DFT results

According to r2SCAN0, CaSi2B2O8 (Pnma) has a unit-cell parameter a of 8.003 angstrom, a b-axis lattice constant of 7.698 angstrom and a cell parameter along the c axis of 8.730 angstrom. Experimentally, CaSi2B2O8 (Pnma) has a = 8.047 Å (powder, 298 K, Guinier-Hagg XRD with Si standard, on the paper's own axes).